Calculated properties

Li2TaNbO6 (space group R3), neutral Li-on-Ta antisite, 40-atom cell; DFT-PBE; avg. 1NN radial relaxation around the defect (+ outward, − inward) 0.144 angstrom; largest host-atom relaxation distance 0.257 angstrom
InAlSc₄N₆ (space group C2/m); PET-OMat-S (machine-learned potential); bulk modulus B_0 193 GPa
boron phosphide (space group P6₃/mmc), 2D slab, N = 2 layers; vdW-DF-cx; E_vac − E_CBM 4.9 eV
(010) TiZrSi₂ surface (space group Pmn2₁), 6.7 Å thick; MACE-MPA-0 (machine-learned potential); surface formation energy 2.2 J/m2
AlGaIn₂Sb₂As₂ (space group Pmm2); DFT-r2SCAN; calculated energy band gap 0.2 eV
YScN₂ (space group P3m1), substitutional Cd on the Sc site (Cd_Sc) (site 2 of 3), on 1 of 9 sublattice sites; DFT-PBE; calculated widest band gap in the vicinity of the Fermi level 0.493 eV; calculated energy separation between the highest filled and lowest empty states 0.000 eV
Al₅InN₆ (space group Cm), neutral Al vacancy (V_Al) (site 4 of 5), 36-site supercell; DFT-r2SCAN; avg. 1NN radial relaxation around the defect (+ outward, − inward) 0.224 angstrom; largest host-atom relaxation distance 0.323 angstrom
AlGa₂P₂Sb (space group P3m1); DFT-PBEsol; cell parameter a 4.015 angstrom; cell parameter along the c axis 9.835 angstrom
(110) chalcopyrite silver gallium selenide surface, 4.2 Å thick; DFT-PBEsol; surface formation energy 0.3 J/m2
Sn2Si3C5 (space group P3m1), N substituting for C (site 5 of 5), 1 in 15; DFT-PBEsol; calculated widest band gap in the vicinity of the Fermi level 0.775 eV; calculated energy separation between the highest filled and lowest empty states 0.000 eV
ScGa2AlO6 (space group R3), Mg substituting for Ga (site 2 of 2), 1 in 8; PET-OMat-S (machine-learned potential); substitutional energy -0.7 eV
CuSr₂O₄ (space group I4/mmm), substitutional Zn on the Cu site (Zn_Cu), on 1 of 5 sublattice sites; DFT (LDA); substitutional energy -0.6 eV
CdZn3S4 (space group Amm2), (010) surface, 9.3 Å film; DFT (LDA) (remark: doubtful: it includes the strain energy of another functional's geometry); surface formation energy 1.6 J/m2
AlGaNP (space group P222₁); PET-OMAD-S (machine-learned potential); v_t (polycrystal) 4.035 km s⁻¹; elastic-constant Debye temperature T_D 541.2 K
(010) MoTi surface (space group Cmmm), 6.9 Å thick; revPBE; surface formation energy 2.2 J/m2
cubic BAs (space group F-43m), neutral As interstitial, 32-atom cell, As-rich; DFT (LDA) (remark: doubtful: it includes the strain energy of another functional's geometry); defect formation enthalpy ΔH_f 7.2 eV
lithium thiogermanate (space group Cmcm); DFT-PBE; one-third of the trace of the high-frequency dielectric tensor 4.435; orientationally averaged refractive index in the long-wavelength limit 2.106
Ti₂SiGe (space group C2/m); PET-OMat-S (machine-learned potential); cell volume per atom 15 Å³ per atom
Hf₂CaO₅ (space group Cmcm), substitutional N on the O site (N_O) (next to 2 Ca and 2 Hf), on 1 of 20 sublattice sites; DFT (LDA) (remark: doubtful); highest spin magnetic moment among all atomic sites 0.501 μ_B
Li2ClF (space group P4/mmm), (110) surface, 9.5 Å film; DFT-PBE (remark: doubtful: the cells may differ in a second way, such as a distortion that only some of them made, so their differences needn't come from the stated change); calculated lowest direct bandgap 6.354 eV
rock salt zirconium nitride, neutral N vacancy (V_N), 32-site supercell; WC; DOS within ~0.4 eV of E_F 0.343 states/eV per atom
Al₃GaIn₃As₇ (space group Cm), substitutional Ge on the As site (Ge_As) (site 3 of 7), on 1 of 21 sublattice sites; DFT-PBEsol; calculated widest band gap in the vicinity of the Fermi level 0.288 eV; calculated energy separation between the highest filled and lowest empty states 0.000 eV
(101) ditungsten boride surface (space group I4/mcm), 9.0 Å thick; DFT (LDA); electron work function 4.4 eV
Li2Mg (space group Cmcm), (100) surface, 4.9 Å film; DFT-r2SCAN; electron work function 2.7 eV
Hf₃Si₃P₈ (space group C2); DFT-PBEsol; calculated energy separation between the highest filled and lowest empty states 0.000 eV
(112̄0) Pb₃C₂Ge surface (space group P3m1), 8.0 Å thick; DFT-PBE; surface formation energy 0.5 J/m2
lutetium nickel borocarbide (space group I4/mmm), neutral C vacancy (V_C), 30-site supercell; DFT-r2SCAN; DOS within ~0.4 eV of E_F 0.381 states/eV per atom
MoSeTe (space group Cm), 2D slab, N = 2 layers; DFT-r2SCAN (remark: doubtful); directionally averaged hole effective mass (harmonic mean) 0.770 m0
(110) cubic gallium phosphide surface, 13.5 Å thick; DFT-PBE; valence band maximum below the vacuum level 5.3 eV; vs expt.: ionisation energy = 5.98 eV (single crystal, (110) face, 1x1 surface)
(110) CsCl-type potassium chloride surface, 15.9 Å thick; PBE0@PBE; E_vac − E_CBM 0.7 eV; vs expt.: KCl (Fm-3m): electron affinity = 0.6 eV (published photoelectric threshold minus luminescence-excitation gap)
(110) WGeSi surface (space group I4mm), 13.8 Å thick; DFT-PBEsol; DOS within ~0.2 eV of E_F 0.550 states/eV per atom
WZr₄C₅ (space group R3̄m), neutral interstitial Zr (Zrᵢ), 30-site supercell; DFT-r2SCAN; DOS within ~0.4 eV of E_F 0.257 states/eV per atom